Calculated properties

Within r²SCAN, tetragonal LiTi2In (I4/mmm, #139) is found to have a calculated energy band gap of 0.00 eV.
Within HSE06, trigonal CuAsCl (P-3m1, #164) is found to have a calculated energy band gap of 0.93 eV.
monoclinic Bi2HgO4 (C2/m, #12) was studied in HSE06, where its calculated energy band gap equals 3.37 eV.
orthorhombic Cs2TiO2F2 (Fmm2, #42) was studied in r2SCAN+rVV10, where its calculated energy band gap equals 3.12 eV.
Within DD-r2SCANH with spin-orbit coupling, monoclinic KAsSe2 (C2/c, #15) is found to have a calculated energy band gap of 2.40 eV.
hexagonal Y3Be2Si4 (P-62m, #189) was studied in r²SCAN, where its calculated energy band gap equals 0.00 eV.
Within HSE06, Cs2TlIrBr6 (Fm-3m) is found to have a calculated energy band gap of 2.73 eV.
Within HSE06, trigonal GaTeI (P3m1, #156) is found to have a calculated energy band gap of 1.73 eV.
Within HSE06, scheelite-type NaIO4 (I41/a, #88) is found to have a calculated energy band gap of 3.66 eV.
orthorhombic SiBr2 (Pnma, #62) was studied in HSE06, where its calculated energy band gap equals 2.63 eV.
Experimentally, SrCuSF (P4/nmm) has a band gap of 3.1 eV. Within PBE, orthorhombic SrCuSF (Cmme, #67) is found to have a calculated energy band gap of 1.56 eV.
Within HSE06, trigonal Li3ScAs2 (P-3m1, #164) is found to have a calculated energy band gap of 0.28 eV.